Calculated properties

Ga<sub>4</sub>BP<sub>5</sub> (R3m, no. 160) (external pressure of 9 GPa) was studied in RS-DDH, where its computed lowest direct band-gap energy E<sub>dir</sub> equals 1.468 eV. Ta<sub>3</sub>VIr<sub>2</sub> (Fmm2, no. 42) was studied in r2SCAN+rVV10, where its volume per atom equals 16.6 A^3/atom. Within LDA, CoPt<sub>7</sub> (Fm-3m, no. 225) (-1% isotropic strain within the (001) plane) is found to have a volume per atom of 14.2 A^3/atom. Within PBEsol, PdTe<sub>2</sub> (P-3m1, no. 164) (+1.5% [0001]/[1-100] shear strain) is found to have an electronic density of states near the Fermi level (within about 0.2 eV) of 0.494 states/eV per atom, an average band velocity magnitude at E<sub>F</sub> of 6.366 10⁵ m/s, a strain energy E<sub>s</sub> of 0.316 meV per atom and a stress in shear of 0.357 GPa. AuAg<sub>4</sub> (I4/m, no. 87) was studied in HSE06, where its computed electronic band gap equals 0.00 eV. Ag4TeO4S (P213) (at 10 GPa) was studied in r2SCAN, where its CBM effective mass equals 0.35 mₑ. In4Al2PSb5 (P3m1) was studied in r2SCAN, where its enthalpy of formation equals -0.21 eV atom⁻¹. Within rVV10, C<sub>18</sub>H<sub>14</sub>O<sub>2</sub>Se<sub>2</sub> (P-1, no. 2) (remark: without LO-TO splitting) is found to have a top zone-centre optical mode of 3104 1/cm. BaCa3Mg4Bi4H4 (I4mm) was studied in PET-OMAD-S (machine-learned potential) (remark: without LO-TO splitting), where its top zone-centre optical mode equals 900 1/cm. B2 RuAl (+1.5% [001]/[110] shear strain) was studied in PBEsol, where its electronic density of states near the Fermi level (within about 0.2 eV) equals 0.780 states/eV per atom, its average band velocity magnitude at E<sub>F</sub> equals 5.642 10⁵ m/s, its strain energy E<sub>s</sub> equals 1.286 meV per atom and its stress in shear equals 2.087 GPa. Co<sub>2</sub>CuAl<sub>3</sub> (P3m1, no. 156) was studied in SevenNet-0 (machine-learned potential), where its single-crystal elastic constant C44 equals 28.11 GPa, its ν<sub>H</sub> equals 0.358, its isotropic aggregate V<sub>P</sub> equals 5.492 km/s, its S-wave velocity of the polycrystalline material equals 2.584 km/s and its Debye temperature from elastic wave velocities equals 363.4 K. Heusler MnCo2Si (Fm-3m) was studied in OFR2, where its electronic density of states near the Fermi level (within about 0.2 eV) equals 0.304 states/eV per atom, its average band velocity magnitude at E<sub>F</sub> equals 5.129 10⁵ m/s, its spin polarization near the Fermi level equals 99.99 % and its maximum site-projected spin moment equals 3.005 μ_B. When it is measured, the ordered moment is 3.6 μB (L21, for Mn). SrPtIn (Pnma, no. 62) was studied in LDA (remark: doubtful: it includes the strain energy of another functional's geometry), where its enthalpy of formation equals -0.79 eV atom⁻¹. CO2 (P42/mnm) was studied in LDA (remark: doubtful: the pseudopotential, basis or grid may have caused an error), where its CBM effective mass equals 2.73 mₑ. Within r2SCAN, Mg<sub>3</sub>Cd<sub>4</sub>Se<sub>7</sub> (R3m, no. 160) is found to have a density ρ of 4.595 g/cm^3, an average nearest-neighbor distance of 2.610 Å, a unit-cell parameter a of 4.282 Å, a cell length c of 73.42 Å and an average of the 4 shortest interatomic distances from the Cd site of 2.645 Å. YIn<sub>2</sub>BiTe<sub>4</sub> (P2/m, no. 10) was studied in PBEsol, where its enthalpy of formation equals -0.57 eV atom⁻¹. Within SevenNet-0 (machine-learned potential), RhCoAl (Fmmm, no. 69) (remark: doubtful: it relaxed to a cell whose proportions differ from the given one's by over 8%; without LO-TO splitting) is found to have a top zone-centre optical mode of 402 1/cm. V<sub>2</sub>Cu<sub>3</sub>Ni<sub>3</sub> (Pmmm, no. 47) (uniaxial strain ∥ [010]: +1.2%) was studied in PET-OMat-S (machine-learned potential) (remark: doubtful: it relaxed to a cell whose proportions differ from the given one's by over 8%), where its strain energy E<sub>s</sub> equals 0.384 meV per atom and its uniaxial tensile stress (negative in compression) equals 0.805 GPa. Within optB88-vdW, NiAuAgSn<sub>2</sub> (P3m1, no. 156) is found to have a volume per atom of 20.0 A^3/atom. Within HISS, C<sub>18</sub>H<sub>12</sub>N<sub>4</sub> (P-1, no. 2) (external pressure of 2 GPa) is found to have a computed lowest direct band-gap energy E<sub>dir</sub> of 2.380 eV. Within rVV10, C<sub>5</sub>H<sub>5</sub>Br<sub>2</sub>N (Pca2<sub>1</sub>, no. 29) (external pressure of 6 GPa) is found to have a volume per atom of 10.5 A^3/atom. When C5H5Br2N (Pca21) at ambient pressure is measured, the volume is 13.58 Å³/atom (297 K, diffraction). Within PBEsol+DMFT, Ba<sub>2</sub>MgMnO<sub>6</sub> (Fm-3m, no. 225) is found to have a maximum PM-phase persistent d-shell moment of 1.266 μ_B, an instantaneous d-shell moment (maximum over sites) of 2.214 μ_B and an effective mass enhancement of 1.907. AgAu<sub>2</sub>Sb (P4/mmm, no. 123) (cell parameters taken from InAu<sub>2</sub>Sb) was studied in r2SCAN, where its computed electronic band gap equals 0.00 eV. Within HSE06, BeZn<sub>2</sub>Se<sub>2</sub>Te (P3m1, no. 156) is found to have a volume per atom of 22.9 A^3/atom. Within BLYP, Mn<sub>2</sub>NiIn<sub>3</sub> (P4/mmm, no. 123) is found to have an electronic density of states near the Fermi level (within about 0.2 eV) of 0.632 states/eV per atom, a spin polarization near the Fermi level of -16.19 % and a maximum site-projected spin moment of 3.070 μ_B. Y<sub>2</sub>Fe<sub>8</sub>SiGe (Immm, no. 71) was studied in PET-OMat-S (machine-learned potential), where its enthalpy of formation equals -0.26 eV atom⁻¹. Ni<sub>3</sub>C<sub>2</sub> (P4/mbm, no. 127) (external pressure of 6 GPa) was studied in r2SCAN, where its density ρ equals 7.708 g/cm^3, its average nearest-neighbor distance equals 1.730 Å and its C-site bond distance averaged over the first neighbor shell equals 1.418 Å. Ti<sub>5</sub>Ir (Cmmm, no. 65) was studied in LDA (VWN), where its electronic density of states near the Fermi level (within about 0.2 eV) equals 1.707 states/eV per atom. Ba<sub>2</sub>BiSb<sub>3</sub>Se<sub>8</sub> (Cm, no. 8) was studied in HSE06+D3(BJ), where its computed electronic band gap equals 0.83 eV. La4O3 (I4/mmm) was studied in r2SCAN, where its electronic density of states near the Fermi level (within about 0.2 eV) equals 0.668 states/eV per atom. LuAlH6 (R-3m) (at 2 GPa) was studied in optPBE-vdW, where its CBM effective mass equals 0.29 mₑ. h-TiAl<sub>2</sub> (+4.5% [001]/[010] shear strain) was studied in HSE06, where its computed electronic band gap equals 0.00 eV.